Simulation summary

formula; space group; system; theory; remark; result; measured
TiSi39C40; Pm; -; DFT (r2SCAN); -; ΔHf -0.29 eV per atom; -
LiVO2(OH)2(101); C2; -; r²SCAN+rVV10; -; surface energy 0.35 J/m2; -
VNiRh; Imm2; -; DFT (r2SCAN); -; net spin moment 0.00 Bohr magnetons per atom; -
CdAl12Sn5O24; P1; -; r²SCANh; -; computed bandgap energy 3.68 eV; -
K2MgGe; Cmcm; elements: metals; DFT (r2SCAN); -; minimum site-exchange energy of two unlike atoms 0.98 eV; -
SiO2; C2/m; -; hybrid DFT (HSE06); -; computed bandgap energy 7.65 eV; SiO2 (phase not stated): band gap 9.0 eV (300 K)
RaSiSe3; Pnma; -; DFT (r2SCAN); -; "volumetric mass density 5.52 g/cm³; cohesive energy per atom 4.02 eV per atom"; -
Sc5Al; P-6m2; -; DFT (r2SCAN); -; "volumetric mass density 3.02 g/cm³; formation energy ΔEcp relative to the most competing phases 147 meV/atom; cohesive energy per atom 4.00 eV per atom; N(EF) 1.24 per eV per atom"; -
Ca6Bi2S9; P-31m; -; r²SCAN+rVV10; -; "volumetric mass density 3.80 g/cm³; formation energy ΔEcp relative to the most competing phases 39 meV/atom; cohesive energy per atom 4.56 eV per atom"; -
ScGe2 (scandium digermanide); Cmcm; (131) face; DFT (LDA); -; work function φ 4.22 eV; -
SnSe2 (tin diselenide); I-42d; -; r²SCAN+rVV10; -; volume 30.5 A^3/atom; SnSe2 (P-3m1): volume 25.74 Å³/atom (diffraction)
Rh5Bi8(100); P2/m; -; r²SCAN+rVV10; -; surface energy 0.36 J/m2; -
Sc8C5F3; P-4m2; -; DFT (PBEsol); -; bulk modulus K 132 GPa; -
Pt3Ga3Ge4; Im-3m; H_i; DFT (r2SCAN); -; "binding energy of a single interstitial H atom -1.03 eV; ΔV on adding one H atom 5.5 Å³; ΔM_tot of the cell on adding one H atom 0.00 Bohr magnetons"; -
K2PdSe2; Cmc21; -; hybrid DFT (HSE06); -; computed bandgap energy 2.02 eV; -
Ir2Pt2Ga3Ge4; R-3m; -; DFT (r2SCAN); -; net spin moment 0.00 Bohr magnetons per atom; -
Hf2AlN MAX phase; P63/mmc; -; r²SCAN+rVV10; -; net spin moment 0.00 Bohr magnetons per atom; -
Fe3CoAs8; P2/m; -; DFT (r2SCAN); -; "site magnetic moment (max.) 0.94 Bohr magnetons; magnetisation μ0M 0.00 T; magnitude of the spin polarisation P at the Fermi energy 0.00 %; energy advantage of parallel spin alignment over the best alternative arrangement -22 meV per magnetic atom"; -
NbMnCo2; P4/mmm; (102) surface; DFT (r2SCAN); -; work function φ 4.33 eV; -
PtSiS; Pca21; -; DFT (r2SCAN); -; computed bandgap energy 1.45 eV; -
Rb2ZnMn2Se4; Ibam; -; DFT (r2SCAN); -; "site magnetic moment (max.) 4.15 Bohr magnetons; magnetisation μ0M 0.00 T; energy advantage of parallel spin alignment over the best alternative arrangement -203 meV per magnetic atom"; -
CsAg2VSeS3; Pna21; -; r²SCAN+rVV10; -; "volumetric mass density 4.46 g/cm³; formation energy ΔEcp relative to the most competing phases 25 meV/atom; cohesive energy per atom 3.79 eV per atom"; -
SrCa2Ni3Ir3; P2; -; DFT (r2SCAN); -; net spin moment 0.00 Bohr magnetons per atom; -
CaAl2O4; Cmcm; (130) surface; DFT (r2SCAN); on (130), C next to Al, H to O; EFS(CH4 dissociation, adjacent fragments, r²SCAN) 0.75 eV; -